Calculated properties

## calcium zinc oxysulfide (space group #186)
hybrid DFT (HSE06) results
calculated bandgap: 4.0 eV
measured: band gap = 3.7 eV (experimental value quoted from Sambrook et al. 2007)

## WReS3Te (space group #156), +2.25% shear strain between [0001] and [1-100]
r2SCAN+D3(BJ) results
electronic DOS in a window of about ±0.2 eV centered on the Fermi energy: 0.382 states/eV per atom
strain energy: 0.425 meV atom⁻¹
τ: 0.306 GPa

## B2CSe (space group #122), on the lattice of B2CS
M05 results
calculated direct band gap: 2.145 eV

## TlInBi2S4 (space group R-3m), 2 + 2 superlattice
DFT (r2SCAN) results
calculated bandgap: 0.2 eV

## Sn3GeSi6 (space group #160)
DFT (r2SCAN) results
volume: 25 Å^3/atom

## V8Au (space group #139), +2% biaxial strain in the (001) plane
DFT (r2SCAN) results
εzz (z normal to the (001) plane): -1.976 %

## SrCu2SiS4 (space group #121), +1.2% biaxial strain in the (001) plane
hybrid DFT (HSE06) results
calculated direct band gap: 2.475 eV
strain energy: 1.250 meV atom⁻¹
mean in-plane stress (negative in compression): 0.870 GPa
measured: unstrained SrCu2SiS4 (P31): smallest direct gap = 3.4 eV (powder, diffuse reflectance)

## NiCu2 (space group #164), +2.25% uniaxial strain along [11-20], other dimensions held
hybrid DFT (HSE06) results
calculated bandgap: 0.0 eV

## Ga7P2N4Sb (space group R3m)
MACE-MPA-0 (machine-learned potential) results
remark: without LO-TO splitting
highest optical phonon frequency at Γ: 570 cm⁻¹

## cadmium selenide (space group #87)
hybrid DFT (HSE06) results
volume: 35 Å^3/atom
measured: CdSe (P63mc): volume = 28.05 Å³/atom (diffraction)

## TiTaWMo (space group #47)
DFT-PBEsol results
E_f: -0.1 eV per atom

## PdTeSe (space group #14), +1.6% uniaxial strain along [010], other dimensions held
r2SCAN+rVV10 results
mean nearest-neighbor separation: 2.560 Å
shortest center-to-vertex distance in the Se coordination polyhedron: 2.388 Å
longest Se–neighbour distance in the first coordination sphere: 2.948 Å

## CsK3Zn2Se4 (space group Cm)
PET-MAD-S 1.6 (machine-learned potential) results
Hill shear modulus: 8.97 GPa
aggregate Young's modulus Y (VRH): 23.64 GPa
Poisson's ratio (Hill): 0.318
longitudinal wave speed cL in a polycrystal: 3.012 km s⁻¹
aggregate shear-wave velocity VS: 1.555 km s⁻¹
Debye characteristic temperature from elastic data: 164.6 K

## Sc6AlGaSi4 (space group C2/m), +1.6% biaxial strain in the (001) plane
vdW-DF2 results
electronic DOS in a window of about ±0.4 eV centered on the Fermi energy: 0.631 states/eV per atom
strain energy: 5.757 meV atom⁻¹
mean in-plane stress (negative in compression): 2.986 GPa

## TaV2MoO6 (space group #146), at 7.5 GPa
DFT-PBEsol results
remark: doubtful: it relaxed to a cell whose proportions differ from the given one's by over 8%
magnetization M: 0.3 μB/atom

## Ba2Sr2AsSbI2 (space group #10)
TASK results
remark: doubtful
effective mass of electrons: 0.46 m₀